Computed values

Calculations on spiroffite (Mn2O8Te3) with hybrid DFT (HSE06) yield a calculated lowest direct bandgap of 3.47 eV. With hybrid DFT (HSE06), we obtain for orthorhombic CuO2Rb (Cmcm, no. 63) a calculated lowest direct bandgap of 3.46 eV, a calculated energy gap including spin-orbit interaction of 3.05 eV, a density ρ of 3.82 g/cm³ and an energy above the lowest-energy combination of other phases of -36 meV/atom. With hybrid DFT (HSE06), we obtain for LiInS2 (Pna21) a calculated lowest direct bandgap of 3.32 eV. When it is measured, the band gap is 3.57 eV (orthorhombic wurtzite-type (beta-NaFeO2 type), single crystal, 300 K, optical absorption edge). Calculations on beta-Sn2P2O7 (P-1) with hybrid DFT (HSE06) yield a calculated lowest direct bandgap of 4.49 eV.